Calculated properties

| crystal | space group | case | method | remark | result | experimental value |
|---|---|---|---|---|---|---|
| MgZn4Se3Te2 | R3m | - | SCAN | doubtful: it includes the strain energy of another functional's geometry | E_f -0.76 eV/atom | - |
| rutile germanium dioxide | P42/mnm | - | GGA-PBE | without LO-TO splitting | ω_max(Γ) 787 cm^-1 | highest zone-centre phonon 873 cm⁻¹ (rutile-type, 300 K, micro-Raman spectroscopy) |
| SnSiGe2 | R3m | - | r²SCAN | doubtful | electronic DOS in a window of about ±0.2 eV centered on the Fermi energy 0.021 states/eV per atom | - |
| SrTi2GeO6 | P4/mmm | at p = 4 GPa | PET-OMat-S (machine-learned potential) | - | average volume per atom 11.8 A^3/atom | - |
| CaMn2Se3 | P-3m1 | - | r²SCAN | not the ground state | largest on-site spin moment 4.489 Bohr magnetons | - |
| Zr3SnO8 | R-3 | - | TPSS | - | reciprocal of the direction-averaged inverse hole effective mass 3.178 mₑ | - |
| VPtNi | Imm2 | - | r²SCAN | doubtful: it includes the strain energy of another functional's geometry | E_f -0.43 eV/atom | - |
| K2MgCrF6 | I4/mmm | at p = 5 GPa | GGA-PBE | - | largest on-site spin moment 3.672 Bohr magnetons | - |
| HfZrS3Se | P3m1 | biaxial ε∥ = +3.6%, (0001) plane | HSE06@PBE | - | calculated direct band gap 2.327 eV | - |
| copper | Fm-3m | - | GGA-PBEsol | - | average volume per atom 11.2 A^3/atom | volume 11.81 Å³/atom (diffraction) |
| B2NSb | P-4m2 | - | WC | - | average volume per atom 11.8 A^3/atom | - |
| hafnium titanate | P-4m2 | - | GGA-PBEsol | - | E_f -3.21 eV/atom | HfTiO4 (orthorhombic alpha-PbO2 type, disordered, Pbcn): formation enthalpy -2034 kJ/mol, or -3.513 eV/atom (powder, 298 K, oxide-melt solution calorimetry with tabulated oxide enthalpies) |
| SrMg2N2 | P-3m1 | biaxial ε∥ = -2.4%, (0001) plane | r²SCAN | - | calculated band-gap energy 2.33 eV | - |
| PHF2 | P212121 | -1.5% biaxial strain in the (001) plane | r²SCAN+D3(BJ) | - | average volume per atom 11.9 A^3/atom | - |
| LuAP | R32 | - | GGA-PBEsol | - | E_f -3.34 eV/atom | - |
| moschelite (mercurous iodide) | - | at p = 1 GPa | r²SCAN+D3(BJ) | - | calculated direct band gap 2.070 eV | - |
| hcp yttrium | - | - | GGA-PBEsol | - | electronic DOS in a window of about ±0.2 eV centered on the Fermi energy 1.944 states/eV per atom; mean Fermi speed 2.591 10⁵ m/s | - |
| MoRu11 | R32 | - | revTPSS | - | calculated band-gap energy 0.00 eV | - |
| ScBi2GaO6 | R-3 | - | HSE | - | calculated band-gap energy 3.90 eV | - |
| PtNiAl3 | P3m1 | +1.6% uniaxial deformation along [1-100] | GGA-PBE | - | unit cell dimension a 4.189 Å; c-axis lattice parameter 5.074 Å; ρ 7.288 g/cc; mean NN distance 2.486 Å; minimum distance from Al to its nearest neighbors 2.459 Å; maximum distance from Al to its first-shell neighbors 3.126 Å | - |
| WSeTe | - | two-dimensional structure, in-plane εxx = εyy = +2% | WC | - | calculated band-gap energy 1.10 eV | - |
| CuAlW2O8 | P2 | in the unit cell of CuGaW2O8 | GGA-PBEsol | - | mean NN distance 1.889 Å; mean Al-site bond distance (CN = 6) 1.948 Å | - |
| ZrCoGe2Si2 | R3m | - | r²SCAN | - | average volume per atom 16.3 A^3/atom | - |
| KBSe2 | Cm | at p = 5 GPa | optB88-vdW | - | electronic DOS in a window of about ±0.2 eV centered on the Fermi energy 0.357 states/eV per atom; mean Fermi speed 3.729 10⁵ m/s | - |